Calculated properties

| formula | symmetry | case | method | remark | E_f [eV per atom] | experiment |
|---|---|---|---|---|---|---|
| PdAu3Sn6 | P3m1 | - | PET-OMat-S (machine-learned potential) | - | -0.23 | - |
| Ag2CO3 | P21/m | - | DFT-PBEsol | - | -0.78 | formation enthalpy -505.8 kJ/mol (powder, 298 K, standard thermochemical value) |
| Rh3W | Pm-3m, No. 221 | - | PET-OMAD-S (machine-learned potential) | - | -0.25 | - |
| VHfS2Se2 | Cm, No. 8 | 2D slab, layer number N = 1 | HSE06+D3(BJ) | doubtful: it includes the strain energy of another functional's geometry | -1.14 | - |
| V4GeSiN2 | P-6m2 | - | DFT (LDA) | doubtful: it includes the strain energy of another functional's geometry | -1.03 | - |
| PbGe2Br6 | C2/m, No. 12 | - | DFT (r2SCAN) | doubtful: it includes the strain energy of another functional's geometry | -0.83 | - |
| Hf2SnSe6 | C2/m | sheet, 1 layer | mBEEF | doubtful: it includes the strain energy of another functional's geometry | -1.01 | - |
| VMoSeTe3 | C2/m, No. 12 | 2D slab, layer number N = 1 | DFT (LDA) | doubtful: it includes the strain energy of another functional's geometry | -0.23 | - |
| Sn4CuTi | P4/mcc, No. 124 | - | optPBE-vdW | doubtful: it includes the strain energy of another functional's geometry | 0.00 | - |
| Al7Ag2La2Ca | R3m, No. 160 | - | hybrid DFT (HSE06) | doubtful: it includes the strain energy of another functional's geometry | -0.46 | - |
| Bi2Sn2Au3 | C2/m, No. 12 | - | r2SCAN+rVV10 | doubtful: it includes the strain energy of another functional's geometry | -0.05 | - |
| Pb2SnNiSr | I4mm, No. 107 | - | OFR2 | doubtful: it includes the strain energy of another functional's geometry | -0.33 | - |